First-principles data

Compound, Symmetry, System, Functional, Formation energy from the elements [eV per atom], experiment
Cs3Cu4O8, P-1, -, DFT (r2SCAN), -0.97, -
LuNiGe₃, Cmmm, -, DFT (r2SCAN), -0.52, -
Ir₂TiSi, P6₃/mmc, -, DFT (r2SCAN), -0.83, -
Cs₄PdBr₂, I4̄2d, -, r2SCAN+rVV10, -1.14, -
K₅Th₂F₁₃, Cmc2₁, -, DFT (r2SCAN), -3.79, -
CsCrO2, R-3m, -, r2SCAN+U, -1.81, -
Lu₄FeI₄, Ibam, -, r2SCAN+rVV10, -0.92, -
KNbS₂, R3̄m, -, r2SCAN+rVV10, -1.43, -
CaIBr, I4/m, -, DFT (r2SCAN), -2.08, -
orthorhombic BaTiO₃, -, -, r2SCAN+rVV10, -3.49, "BaTiO3 (P4mm): formation enthalpy -1660 kJ/mol (298 K, Barin's thermochemical tables)"
GeSiH₆, R3m, -, r2SCAN+D4, 0.06, -
CaNiO3, P63mc, -, DFT (r2SCAN), -1.87, -
Cs₂CaCl₄, Pbam, -, r2SCAN+rVV10, -2.54, -
Ni₉As, P4/m, -, DFT (PBE), -0.05, -
MgPtO₂(OH)₂, Pm, -, HSE06+D3, -1.34, -
MoCl₂F, C2/m, -, r2SCAN+rVV10, -1.66, -
V₃F₈, P2/m, -, r2SCAN+rVV10, -3.21, -
HfTaGe, P4/nmm, -, DFT (PBE), -0.55, -
LaOs₂Al₂B, P4/mmm, -, DFT (r2SCAN), -0.59, -
RbMgI₂Br, P4/mbm, -, DFT (r2SCAN), -1.52, -
HgSiO₃, Pnma, -, DFT (r2SCAN), -1.90, -
YMg₂Ag₃, P3̄m1, -, DFT (r2SCAN), -0.24, -
Zn3In2S6, P3m1, no spin, r2SCAN+rVV10, -0.81, -
SnBrCl, R3̄, -, r2SCAN+rVV10, -0.97, -
Li₂MgF₄, P4₁22, -, r2SCAN+rVV10, -3.49, -
Cs₂Mn₂AsN, P4mm, -, DFT (r2SCAN), -0.40, -
Y₂ScO₃Cl₃, Cmme, -, r2SCAN+D4, -3.40, -
ArNi₂F₆, Fd3̄m, -, r2SCAN+rVV10, -1.74, -
Sr₂MnO₂Cl₂, I4/mmm, -, DFT (r2SCAN), -2.65, -
CaCuSn, Pnma, -, DFT (PBE), -0.46, -
KFeOF₂, Cm, -, r2SCAN+U, -2.48, -
BeAl₂S₄, I4̄2m, -, r2SCAN+rVV10, -1.25, -